DFT results

| compound | symmetry | case | method | remark | result | experimental value |
|---|---|---|---|---|---|---|
| ordered Cd₀.₂Zn₀.₈Se₀.₈Te₀.₂ | Imm2, orthorhombic | (010) surface, film 8.2 angstroms in thickness | HSE06 hybrid DFT | - | computed band gap 1.93 eV | - |
| ordered V₂Ge₀.₅Si₀.₅N | P6̄m2, hexagonal | (112̄0) surface, film 7.3 angstroms in thickness | r²SCAN+D3(BJ)-ATM+SOC | - | computed band gap 0.00 eV | - |
| Ba₄Ga₂O | P2₁/m, monoclinic | substitutional Si impurity at the Ga site (Si_Ga) (7-fold site), substituted fraction x = 1/8 | r2SCAN meta-GGA | - | substitution energy -0.01 eV | - |
| TaIr | Pmma, orthorhombic | substitutional Cu impurity at the Ir site (Cu_Ir) (site 1 of 2), substituted fraction x = 1/12 | r2SCAN meta-GGA | - | lattice constant a 13.74 Å; lattice constant b 2.858 Å; lattice constant c 4.819 Å; mean distance from the doped site to its 12 nearest neighbours 2.807 Å; change in volume per atom -0.531 % | - |
| Cu₈Ni₄In₃Sn | I4mm, tetragonal | - | r2SCAN meta-GGA | - | density 9.343 g/cm³; mean distance to the nearest neighbour 2.593 Å; lattice constant a 5.532 Å; lattice constant c 14.01 Å; mean distance from Sn to its 12 nearest neighbours 2.664 Å; mean distance from In to its 12 nearest neighbours 2.676 Å | - |
| FeCo₃Ni₄ | R3m, rhombohedral | - | DFT (PBEsol) | - | net magnetic moment 1.22 μB per atom | - |
| Si2C | I41/amd | N substituting for C, 1 in 10 | EV93 | - | density of states within about 0.4 eV of the Fermi level 0.170 states/eV per atom | - |
| NbSn3S8 | - | Ta substituting for Nb in a sheet, 1 in 4 | r2SCAN meta-GGA | - | substitution energy -0.19 eV | - |
| LaPt₂Zn₂ | I4/mmm, tetragonal | - | HISS | - | computed band gap 0.00 eV | - |
| ordered AgBr₀.₅I₀.₅ | P6₃mc, hexagonal | 2D sheet, layer count 3 | rev-vdW-DF2 | doubtful | electron affinity 5.41 eV | - |
| CdHg₂Te₃ | Cc, monoclinic | (010) surface, film 13.8 angstroms in thickness | DFT (PBEsol) | - | surface energy 0.22 J/m² | - |
| Ge₅Te₆ | C2/m, monoclinic | (110) surface, film 11.6 angstroms in thickness | r2SCAN meta-GGA | - | mean distance to the nearest neighbour 2.684 Å; distance between the film's outermost nuclei 11.57 Å; shortest distance between two atoms 2.569 Å | - |
| Zn₄In₄GaGe₃ | P1, triclinic | - | HSE06 hybrid DFT | - | volume 20.5 Å³ per atom | - |
| CuAg4Au3Al | Cm | - | EAM (force field) | - | bulk modulus 134 GPa | - |
| Sr₃Sn₂O₇ | Cmcm, orthorhombic | substitutional Sc impurity at the Sr site (Sc_Sr) (5-fold site), substituted fraction x = 1/6 | r²SCAN+D3(BJ)-ATM | - | computed widest gap near the Fermi level 2.916 eV; computed gap between filled and empty levels 0.000 eV | - |
| Ca₂Pd₉Bi | P4/mmm, tetragonal | substitutional Zn impurity at the Pd site (Zn_Pd) (site 1 of 4), substituted fraction x = 1/18 | DFT (PBEsol) | - | substitution energy -0.10 eV | - |
| GeS₂ | Fdd2, orthorhombic | (100) surface, film 9.2 angstroms in thickness | N12-SX | - | electron affinity 3.59 eV | - |
| Zr₆In₂N | Fm3̄m, cubic | - | r²SCAN+D3(BJ)-ATM | - | density of states within about 0.4 eV of the Fermi level 0.941 states/eV per atom | - |
| CdHg₄Zn₂Te₇ | Imm2, orthorhombic | substitutional Sb impurity at the Te site (Sb_Te) (site 3 of 7), substituted fraction x = 1/14 | r²SCAN+D3(BJ)-ATM | - | substitution energy 1.28 eV | - |
| TiPdNiAl | F4̄3m, cubic | neutral missing Ni atom (v_Ni), vs. pure elements, 32 atoms/cell | PET-OMat-S (machine-learned potential) | - | formation energy 1.23 eV | - |
| Ba3FeN3 | P63/m | Cl substituting for N, 1 in 12 | r2SCAN meta-GGA | - | density of states within about 0.4 eV of the Fermi level 0.189 states/eV per atom; net spin moment of the cell 0.001 μB; largest spin moment on one atom 2.599 μB | - |
| La₂Sc | - | slab model of the (110) surface, with a thickness of about 10 Å | HISS | - | work function 2.78 eV | - |
| Mo₃ScCo₈ | P1̄, triclinic | middle impurity pair | r²SCAN+rVV10 | - | density of states within about 0.4 eV of the Fermi level 0.980 states/eV per atom | - |
| B2 PdCu | Pm3̄m, cubic | - | vdW-DF3-opt1 | - | density of states within about 0.4 eV of the Fermi level 1.142 states/eV per atom | - |
| ordered BiSbS₁.₅Te₁.₅ | P2/m, monoclinic | 2D sheet, 1 ML | HSE06+D3 | - | computed smallest direct gap 0.771 eV | - |
| Zr₃TiVN₅ | Imm2, orthorhombic | (010) surface, film 8.9 angstroms in thickness | HSE06 hybrid DFT | not the ground state; doubtful | spin polarisation near the Fermi level -40.21 % | - |
| HfSnS₂Se₂ | P3̄m1, trigonal | substitutional Bi impurity at the Sn site (Bi_Sn), substituted fraction x = 1/4 | rev-vdW-DF2 | doubtful | net spin moment of the cell 0.359 μB; largest spin moment on one atom 0.036 μB | - |
| BaNiSb | P2₁3, cubic | (001) surface, film 13.6 angstroms in thickness | r2SCAN meta-GGA | - | computed band gap 0.00 eV | - |
| ordered Ba₀.₅Sr₀.₅PdP | P3̄m1, trigonal | substitutional As impurity at the P site (As_P), substituted fraction x = 1/8 | DFT-LDA | - | density of states within about 0.4 eV of the Fermi level 0.589 states/eV per atom | - |
| tetragonal Heusler FeRh₂Sn | - | - | HSE03 | - | net magnetic moment 1.06 μB per atom | saturation moment per atom 0.925 μB |
| Cs₂Pt₃S₄ | Fmmm, orthorhombic | neutral Pt-on-S antisite (Pt_S), supercell size: 36 atoms | DD-PBE0 | - | computed widest gap near the Fermi level 2.555 eV; computed gap between filled and empty levels 2.555 eV | - |
| ordered Zr₂Co₂Al₀.₅Ga₀.₅ | C2/m, monoclinic | - | PET-OMat-S (machine-learned potential) | - | shear modulus (Hill average) 42.01 GPa; Young's modulus (Hill average) 114.7 GPa; highest zone-centre vibration of the computed cell 360.8 cm⁻¹; energy of mixing from Zr2Co2Al and Zr2Co2Ga in the Immm structure -0.304 meV/atom; Poisson's ratio (Hill average) 0.365; longitudinal speed of sound in a polycrystal 5.225 km/s | - |